DFT results

| formula | symmetry | case | method | remark | result | measured |
|---|---|---|---|---|---|---|
| GaSb | - | - | r²SCAN+rVV10 | - | net magnetization 0.00 μ_B/atom | - |
| Sr3Ni2O6 | I4/mmm | - | r2SCAN | - | crystallographic density Dx 5.51 g/cc; decomposition energy (negative if stable) 38 meV per atom; crystal binding energy relative to isolated atoms 5.05 eV atom⁻¹; density of states at the Fermi level 0.22 per eV per atom | - |
| ordered Mg₀.₅Zn₀.₅TiO₃ | R3 | (101̄4) facet | r2SCAN | - | surface energy per unit area 1.06 J/m^2 | - |
| Sc₂RuAu | Fm3̄m | (331) facet | r2SCAN | - | surface energy per unit area 1.56 J/m^2 | - |
| Ba4P2O | I4/mmm | - | diffusion Monte Carlo on cohesion (with LDA's fixed nodes) | - | E_coh (DMC) 4.07 eV atom⁻¹ | - |
| CsAlO₂ | Fd3̄m | (100) facet | r2SCAN | - | surface energy per unit area 1.19 J/m^2 | - |
| La₃Ni₁₃B₂ | P6/mmm | - | r2SCAN | the magnetic order is undecided | maximum on-site magnetic moment 0.47 Bohr magnetons; μ_0M_s 0.00 T; absolute spin polarisation at the Fermi level 0.00 %; energy by which FM order is favored over the best competing order -3 meV per magnetic atom | - |
| Zr₄Ir | I4/m | (310) facet | r²SCAN+rVV10 | - | surface energy per unit area 1.90 J/m^2 | - |
| LiH₂AsO₄ | Pna2₁ | (110) facet | r2SCAN | perhaps lowered by a distortion | surface energy per unit area 0.37 J/m^2 | - |
| YSc2O4 | Pm | - | r2SCAN | - | crystallographic density Dx 4.97 g/cc; crystal binding energy relative to isolated atoms 6.98 eV atom⁻¹; density of states at the Fermi level 0.09 per eV per atom | - |
| double perovskite Ba₂CaTeO₆ | - | (100) facet | r2SCAN | - | surface energy per unit area 1.18 J/m^2 | - |
| double perovskite Ba₂MnMoO₆ | - | - | r²SCAN+U | - | V/N 13.8 Å3/atom | volume = 13.69 Å³/atom (diffraction) |
| Dy₄CoCd | F4̄3m | double counting: fixed, bands: r2scan, kelvin: 600 | r²SCAN+DMFT at 600 K with a fixed double counting, paramagnetic | 4f levels left out | Eg (DMFT, paramagnetic) 0.0 eV; DMFT mass enhancement 1/Z 1.02 | - |
| Li₂HfSe₃ | C2/m | (131) facet | r²SCAN+rVV10 | - | surface energy per unit area 0.56 J/m^2 | - |
| MgInGaO₄ | Imma | - | HSE06 | - | calculated band gap Eg 3.68 eV | - |
| K₂B₄O₇ | P1̄ | - | HSE06 | - | calculated band gap Eg 6.64 eV | - |